A vanadium-on-Mo substitution in tetragonal NiCo2Mo (I-4m2, no. 119) (1 out of 9) was studied in DFT (PBEsol), where its unit cell dimension a equals 3.524 Å, its c-axis length equals 7.239 Å, its average of the 12 shortest interatomic distances from the doping site equals 2.492 Å and its relative change in mean atomic volume equals -0.560 %.
cubic Al4ScY3 (Im-3m, no. 229) was studied in DFT (PBEsol), where its density of electronic states g(E) within roughly 0.4 eV on either side of the Fermi level equals 0.460 states/eV per atom, its Hill shear modulus equals 38.94 GPa, its E_Hill equals 98.70 GPa, its highest Γ-point phonon frequency of the simulation cell equals 300.5 cm-1, its ΔE_mix vs. Pm-3m YAl and Pm-3m ScAl equals 25.09 meV/atom and its ν_VRH equals 0.267.
Within DFT (PBEsol), tetragonal La4Mg3Ge (P4/mmm, no. 123) (remark: without LO-TO splitting) is found to have a maximum zone-center phonon frequency (no LO-TO splitting) of 199 cm-1.
The (100) surface of Li4OBr2 (I4/mmm) (3.9 Å film) was studied in rMS-RPBEl (remark: doubtful: it includes the strain energy of another functional's geometry), where its E_surf equals 0.22 J m-2.
Within r2SCAN+D3(BJ), a Cl-on-Te substitution (ClTe) (site 2 of 2) in hexagonal ScTe (P63/mmc, no. 194) (1 out of 16) is found to have an energy of substitution of 0.54 eV.
Within DFT (PBEsol), the hexagonal Hf4C2AsS(11-20) surface (P-6m2, no. 187) (d_slab = 5.0 Å) is found to have an E_surf of 2.51 J m-2.
Within vdW-DF-cx, an In-on-Pb substitution (InPb) in orthorhombic PbCaBa (Pnma, no. 62) (1 out of 8) is found to have a theoretical energy of the lowest unoccupied state relative to the highest occupied state of 0.000 eV.
the tetragonal Sn4CdSe5(100) surface (I4/m, no. 87) (d_slab = 18.6 Å) was studied in r2SCAN meta-GGA (remark: doubtful: the cells may differ in a second way, such as a distortion that only some of them made, so their differences needn't come from the stated change), where its theoretical energy band gap equals 0.74 eV.
Neutral antisite Au on the Bi sublattice (AuBi) in monoclinic BiAgAuSe3 (P21/m, no. 11) (24-atom cell, chemical potentials of the pure elements) was studied in DFT (PBEsol), where its E_f equals 1.26 eV.
Within r2SCAN meta-GGA, a neutral Sc vacancy (VSc) (next to 4 Pt and 12 Zn) in monoclinic Zn9Pt2Sc3 (C2/m, no. 12) (28-atom cell, chemical potentials of the pure elements) is found to have an E_f of 2.52 eV.
tetragonal GaZn3Sr (I4mm, no. 107) was studied in r2SCAN meta-GGA, where its unit cell dimension a equals 4.350 Å and its c-axis length equals 10.60 Å.
In experiments on Tm2Ba3O5Cl2 (I4/mmm), a = 4.36, c = 24.567 Å (single crystal, 200 K, single-crystal X-ray diffraction). Within DFT (PBEsol), tetragonal Tm2Ba3O5Cl2 (I4/mmm, no. 139) is found to have a unit cell dimension a of 4.335 Å and a c-axis length of 24.62 Å.
Within rev-vdW-DF2, a neutral S-on-C antisite in MgSc4C2S (P-6m2) (32-atom cell, from the pure elements) (remark: doubtful: it includes the strain energy of another functional's geometry) is found to have an E_f of -2.47 eV.
the tetragonal Al2Ag2Co(100) surface (I4mm, no. 107) (d_slab = 11.8 Å) was studied in DFT (PBEsol), where its density of electronic states g(E) within roughly 0.2 eV on either side of the Fermi level equals 0.481 states/eV per atom, its spin polarization ratio near the Fermi energy equals -9.54 % and its maximum site-projected spin moment equals 1.053 μB.
Within DFT (PBEsol), monoclinic SnZn3Si2O9 (C2, no. 5) (remark: doubtful) is found to have a directionally averaged hole effective mass (harmonic mean) of 1.932 m0.
Within r2SCAN meta-GGA, the orthorhombic Mo2W3Nb3(100) surface (Immm, no. 71) (d_slab = 9.0 Å) is found to have an average nearest-neighbor distance of 2.688 Å, a film thickness measured between the outermost atomic centers of 6.919 Å and a minimum distance between any two atoms of 2.637 Å.